Task: estimate the PET-MAD-S 1.6 (machine-learned potential) result for GeSi4C5 in Cm.
Answer: lowest optical phonon at the zone centre (negative if imaginary) 212.4 cm⁻¹

Q: What does HSE06@PBE give for Ga3AlB2N6 in Cm (at 12 GPa)?
A: The calculated smallest direct gap is 4.447 eV.

Task: estimate the MACE-MPA-0 (machine-learned potential) result for Si6Ge5Sn in P3m1.
Answer: formation energy 0.0 eV/atom

Q: What does DFT-PBEsol give for a sheet of PdPtSe2S2 (+2.25% uniaxial strain along a shortest lattice vector, other dimensions held) (remark: without LO-TO splitting)?
A: The highest zone-center phonon frequency is 417 cm-1.

Q: What does rSCAN give for Sr3Hf3In2C2 in P-4m2?
A: The density of states within about 0.2 eV of the Fermi level is 0.255 states/eV per atom.

Q: What does PET-MAD-S 1.6 (machine-learned potential) give for AlGaInP3 in P3m1, trigonal (on the lattice of InGaAlAs3)?
A: The elastic constant C44 is 34.39 GPa, the Poisson's ratio (Hill average) is 0.184, the longitudinal speed of sound in a polycrystal is 5.368 km/s, the transverse speed of sound in a polycrystal is 3.341 km/s and the elastic Debye temperature is 376.6 K.

Task: estimate the DFT-PBE result for ordered Ti1.5Zr0.5NbN3 in P3m1, trigonal (at 8 GPa).
Answer: volume 10 Å³/atom

Q: What does DFT-PBE give for ordered NaTa0.5Nb0.5O3 in R3, rhombohedral?
A: The elastic constant C33 is 92.62 GPa, the elastic constant C44 is 24.31 GPa, the Poisson's ratio (Hill average) is 0.289, the longitudinal speed of sound in a polycrystal is 4.994 km/s, the transverse speed of sound in a polycrystal is 2.718 km/s and the elastic Debye temperature is 380.9 K.

Experimentally, unstrained O2Ti (I41/amd) has a volume of 11.17 Å³/atom (diffraction).
Task: estimate the DFT (r2SCAN) result for anatase O2Ti in I41/amd, tetragonal (-2% biaxial strain in the (100) plane).
Answer: volume 11 Å³/atom

Q: What does DFT-PBE give for Al2GaN3 in Immm, orthorhombic (-1% biaxial strain in the (001) plane)?
A: The energy relative to the unstrained cell is 3.474 meV/atom and the mean in-plane stress, positive in tension is -6.184 GPa.

Experimentally, Fe0.5Ni0.5 (alloy, Fm-3m) has a saturation moment per atom of 1.69 μB (experimental value quoted from Swartzendruber et al.).
Task: estimate the DFT (LDA) result for NiFe in R-3m.
Answer: net magnetic moment 1.4 μB/atom

Task: estimate the DFT-PBEsol result for AgCu4 in C2/m, monoclinic (+1% biaxial strain in the (100) plane).
Answer: density of states within about 0.2 eV of the Fermi level 0.299 states/eV per atom, energy relative to the unstrained cell 0.945 meV/atom and mean in-plane stress, positive in tension 1.347 GPa

Task: estimate the GFN1-xTB (tight binding) result for SnSi7C8 in P3m1 (+0.8% biaxial strain in the (0001) plane).
Answer: calculated band gap 1.9 eV

As measured, AsSe3Tl3 (R3m) has a band gap of 1.3 eV.
Q: What does HSE06@PBE give for AsSe3Tl3 in R3m, rhombohedral?
A: The calculated band gap is 1.4 eV.

Q: What does DFT-PBE give for Ca2O6SSe in Pmn21, orthorhombic (+2.4% biaxial strain in the (001) plane)?
A: The longest distance from Se to its first shell of neighbours is 1.730 Å and the strain normal to the (001) plane is -2.713 %.

Q: What does vdW-DF-C09 give for CoSe in P63/mmc, hexagonal (at 2 GPa)?
A: The lowest optical phonon at the zone centre (negative if imaginary) is 101.3 cm⁻¹.